Calculated properties

Within DFT-PBEsol, Ni2MnMgN (P4/mmm) is found to have a cell parameter a of 3.844 Å, a unit-cell edge length c of 3.686 Å, a mass density of 6.420 g/cm^3 and a mean NN distance of 2.039 Å.
Ga2Ir2Ge (P-3m1) was studied in AM05, where its calculated VBM–CBM gap equals 0.00 eV.
BiNiAu5 (P4/mmm) was studied in HISS (remark: doubtful), where its polycrystalline shear modulus in the Voigt-Reuss-Hill approximation equals 31.38 GPa, its Hill-averaged Young's modulus equals 86.17 GPa and its ν_H equals 0.373.
Zn4CuPt5 (P4/mmm) was studied in DFT-r2SCAN, where its average volume per atom equals 14.1 Å³ per atom.
Within DFT-r2SCAN, Co2Mg2Si (P4/mbm) is found to have an average volume per atom of 14.0 Å³ per atom.
Experiment gives CuKSe (P63/mmc) a volume of 24.06 Å³/atom (diffraction). CuKSe (P63/mmc) was studied in DFT (LDA), where its average volume per atom equals 22.3 Å³ per atom.
Within MS-PBEl, MnPt (P4/mmm) ((100) in-plane biaxial strain of +2%) is found to have a net magnetic moment μ of 0.00 μ_B/atom.
Pd5IrSi3 (I-4m2) was studied in r²SCAN+rVV10, where its D(E) averaged from about 0.2 eV below to about 0.2 eV above E_F equals 0.310 states/eV per atom.
Measurements on Ni3Ti (P63/mmc) find a volume of 11.67 Å³/atom (diffraction). Within DFT-PBEsol, Ni3Ti (P21/m) is found to have an average volume per atom of 11.3 Å³ per atom.
GaCdAg6 (P4/mmm) was studied in DFT-PBEsol, where its E_form equals -0.05 eV/atom.
In7N3Sb2As2 (P1) (0.5 GPa) was studied in rMS-RPBEl, where its calculated VBM–CBM gap equals 0.00 eV.
Within evGW@r²SCAN, HgAgKS2 (C2/m) ((010) in-plane biaxial strain of -3%) is found to have a calculated smallest valence-to-conduction band gap at the same k-point of 1.228 eV.
zinc gallate spinel ((001) in-plane biaxial strain of +1.5%) was studied in DFT-PBEsol (remark: doubtful), where its hole effective mass (harmonic mean over directions) equals 1.638 m_0.
Pd4Mn (P-1) (uniaxial [010] strain of +1%, laterally clamped) was studied in PET-OMat-S (machine-learned potential), where its strain energy equals 0.967 meV atom⁻¹ and its σ_uniaxial (tensile > 0) equals 2.040 GPa.
Mo5MgTe8 (F-43m) was studied in vdW-DF3-opt1 (remark: without LO-TO splitting), where its highest phonon wavenumber at q = 0 (without LO–TO splitting) equals 322 cm^-1.
Pb2Ba (Pnma) was studied in PET-OMat-S (machine-learned potential), where its average volume per atom equals 39.5 Å³ per atom.
La3B2C2O2 (C2/m) was studied in TM, where its E_form equals -1.41 eV/atom.
Within MACE-MPA-0 (machine-learned potential), ZrHfLi4Na4O8 (P-1) is found to have an E_form of -2.42 eV/atom.
Ga3TiSn2N2 (P3m1) was studied in DFT-HSE06, where its average volume per atom equals 20.8 Å³ per atom.
Within DFT-HSE06, Al6Ga4TiHf (I-42m) is found to have an E_form of -0.23 eV/atom.
CoRhZr2 (R-3m) was studied in DFT-HSE06, where its E_form equals -0.72 eV/atom.
Within MACE-MPA-0 (machine-learned potential), Hf4Zn3MgN8 (C2) is found to have an E_form of -1.05 eV/atom.
Ga2NP (Pmma) was studied in r²SCAN+D3(BJ) (remark: doubtful: the cells may differ in a second way, such as a distortion that only some of them made, so their differences needn't come from the stated change), where its D(E) averaged from about 0.2 eV below to about 0.2 eV above E_F equals 0.056 states/eV per atom.
SrSc2S3O (Cmc21) was studied in DFT-HSE06, where its calculated smallest valence-to-conduction band gap at the same k-point equals 2.142 eV.
GaPb2NaO4 (I-42m) was studied in DFT-HSE06, where its average volume per atom equals 17.6 Å³ per atom.
Within DFT-HSE06, NiCu4Ag2In2 (C2/m) is found to have a D(E) averaged from about 0.2 eV below to about 0.2 eV above E_F of 0.269 states/eV per atom.
Within HSE03+SOC, GaAlIn8P6Sb4 (C2) is found to have a calculated VBM–CBM gap of 0.35 eV.
Within DFT-HSE06, Pb2TiLiO6 (R3) is found to have a D(E) averaged from about 0.2 eV below to about 0.2 eV above E_F of 0.183 states/eV per atom.
K3Zn2F7 (I4/mmm) was studied in DFT-r2SCAN, where its lowest photon energy hν with α ≥ 10 μm⁻¹ equals 7.002 eV, its spectral reflectance at 589 nm equals 3.598 %, its optical constant n at 589 nm equals 1.468, its k (589 nm) equals 0.000, its optical constant n at 193 nm equals 1.676 and its k (193 nm) equals 0.013.
Within DFT-PBEsol, tantala (C2/m) (+1.6% strain applied along the [001] axis) is found to have an electron effective mass m* of 0.72 m_0.
Within DFT-HSE06, ZnRu2V (Fm-3m) is found to have a C44 of 131.0 GPa, a ν_H of 0.323, a longitudinal sound velocity v_l (polycrystalline) of 6.265 km/s, a S-wave velocity of the polycrystalline material of 3.207 km/s and a Debye temperature from elastic wave velocities of 453.4 K.
Within DFT-r2SCAN, Cd2Zn3S2Te3 (R3m) is found to have a calculated VBM–CBM gap of 0.49 eV.